First-principles data

## ScTaB<sub>4</sub> (Immm)
PBEsol results
density of states within about 0.2 eV of the Fermi energy: 0.120 states/eV per atom
G<sub>Hill</sub>: 260.0 GPa
modulus of elasticity (Hill average): 587.5 GPa
Drude ħω_p (rms average over x, y and z): 4.380 eV
ρ<sub>0λ</sub> averaged over transport directions: 20.25 10⁻¹⁶ Ω m²
ν<sub>H</sub>: 0.130

## MgCdZn<sub>2</sub>S<sub>4</sub> (I-42m), uniaxial [110] strain of +1.5%
PBEsol results
lowest zone-center optical phonon frequency (negative if imaginary): 74.30 cm^-1
mean electronic dielectric constant ε<sub>∞</sub>: 5.588
zero-frequency electronic refractive index (directional average): 2.364

## MgCuPdAu (Pmmm)
rMS-RPBEl results
density of states within about 0.2 eV of the Fermi energy: 0.202 states/eV per atom
Fermi velocity averaged over the Fermi surface: 8.243 10⁵ m/s

## MgZnO<sub>2</sub> (P-4m2)
B3LYP results
theoretical E<sub>g</sub>^dir: 4.097 eV
measured: MgZnO2 (alloy, P63mc): band gap 4.5 eV (film)

## Ca<sub>2</sub>Sn<sub>3</sub>Al (Cm), at the lattice parameters of Ca<sub>2</sub>Ga<sub>3</sub>Al
r²SCAN results
remark: without LO-TO splitting
highest Γ-point phonon frequency: 348 cm^-1

## BaSr<sub>3</sub>Ca<sub>2</sub>O<sub>6</sub> (C2/m)
r2SCAN+D3(BJ) results
ω<sub>max</sub>(Γ) of the simulation cell: 424.3 cm^-1

## TiMoTaSe<sub>6</sub> (P3m1)
vdW-DF3-opt2 results
volume: 20.9 Å3/atom

## Cs2ThCl4IBr (Cm)
r2SCAN+rVV10+SOC results
enthalpy of formation: -2.40 eV/atom

## Fr<sub>2</sub>MoOBr<sub>5</sub> (I4mm)
PBEsol results
volume: 34.1 Å3/atom

## NbRu<sub>2</sub>Al (Fm-3m), uniaxial [001] strain of +1.6%
r²SCAN results
lowest zone-center optical phonon frequency (negative if imaginary): 198.6 cm^-1

## AgSbSn<sub>2</sub> (P4/mmm)
SCAN+rVV10 results
density of states within about 0.2 eV of the Fermi energy: 0.518 states/eV per atom
Fermi velocity averaged over the Fermi surface: 9.343 10⁵ m/s

## 2H-WSe<sub>2</sub> (P6<sub>3</sub>/mmc)
r2SCAN+D3(BJ) results
a: 3.299 Å
c-axis length: 13.07 Å
crystal density: 9.211 g/cm³
⟨d<sub>NN</sub>⟩: 2.530 Å
minimum first-shell distance around Se: 2.530 Å
distance from selenium to the furthest atom in its first coordination sphere: 2.530 Å
measured: a = 3.286 Å (2H), density 9.4 g/cm³ (2H)